Simulation summary

HSE06 predicts that monoclinic Co4S15 (No. 6) has a calculated least direct gap of 1.42 eV.

HSE06 predicts that triclinic BrClPd (No. 2) has a calculated least direct gap of 2.43 eV.

HSE06 predicts that hexagonal BaCFKO3 (No. 187) has a calculated least direct gap of 5.68 eV.

PBE gives tetragonal CsGaS2 (No. 122) a calculated least direct gap of 2.31 eV.

HSE06 predicts that rhombohedral Ag2BiLuS4 (No. 166) has a calculated least direct gap of 2.12 eV.

HSE06 gives BaZnF4 (Cmc21) a calculated least direct gap of 7.15 eV, a density of 5.07 g/cm³ and an energy above competing phases of -3 meV/atom.

r2SCAN+U gives monoclinic CoF3 (cobalt trifluoride) (No. 12) a calculated least direct gap of 2.49 eV.

HSE06 predicts that rhombohedral Ir2Sn3Te3 (No. 148) has a calculated least direct gap of 0.60 eV.

r2SCAN+rVV10 predicts that KCuMnSe2 (Cccm) has a calculated least direct gap of 1.93 eV.

HSE06 gives monoclinic AuTe3Tl2Y (No. 11) a calculated least direct gap of 1.55 eV.

HSE06 gives low kalsilite (AlKO4Si) a calculated least direct gap of 6.38 eV, a density of 2.58 g/cm³ and an energy above competing phases of -47 meV/atom. Experimentally, it has a density of 2.6 g/cm³ (kalsilite).

r2SCAN+rVV10 gives trigonal Se2Te (No. 164) a calculated least direct gap of 0.15 eV.

HSE06 predicts that rhombohedral AgLuSe2 (No. 166) has a calculated least direct gap of 3.15 eV.

HSE06 gives rhombohedral As2Ba3O4 (No. 160) a calculated least direct gap of 2.07 eV.

HSE06 gives HgIBr (Cmc21) a calculated least direct gap of 2.98 eV. As measured, HgIBr (alloy, Cmc21) has a band gap of 2.7 eV (approximate absorption edge from UV-vis diffuse reflectance).

HSE06 predicts that trigonal I2O3Th2 (No. 164) has a calculated least direct gap of 4.01 eV.